Calculated properties

With DFT (r2SCAN), we obtain for Ga2Zn3IrTh3 [P-62m, hexagonal] a net spin moment of 0.00 μB per atom. With DFT (r2SCAN), we obtain for Hf4H3 [R-3m, rhombohedral] a net spin moment of 0.00 μB per atom. Calculations on K3HgZn2Sb3 [Cmcm] with r²SCAN+rVV10 yield a net spin moment of 0.00 μB per atom. Calculations on Zr2SiAsTe2 [P-4m2, tetragonal] with r²SCAN+rVV10 yield a net spin moment of 0.00 μB per atom. With DFT (PBE), we obtain for Cu2SrSiSe4 [I222, orthorhombic] a net spin moment of 0.00 μB per atom. Calculations on KGeF3 [P21/m, monoclinic] with HSE06+D3 yield a net spin moment of 0.00 μB per atom. With DFT (r2SCAN), we obtain for ScIr3B [Pm-3m] a net spin moment of 0.00 μB per atom. Calculations on BaC4O4 [I4/mcm, tetragonal] with hybrid DFT (HSE06) yield a net spin moment of 0.00 μB per atom. With DFT-LDA, we obtain for PtIrBa2Br [P-6m2, hexagonal] a net spin moment of 0.00 μB per atom. Calculations on CeRuSn [C2/m] with DFT (r2SCAN) yield a net spin moment of 0.00 μB per atom. Experiment gives it a saturation moment per atom of 0.2367 μB (monoclinic CeCoAl-type 3c superstructure, single crystal, along c, 1.8 K, vibrating sample magnetometry). Calculations on OsSrH8 [Ccce, orthorhombic] with r²SCAN+rVV10 yield a net spin moment of 0.00 μB per atom. Calculations on InAlSiO4 [Pna21] with DFT (r2SCAN) yield a net spin moment of 0.00 μB per atom.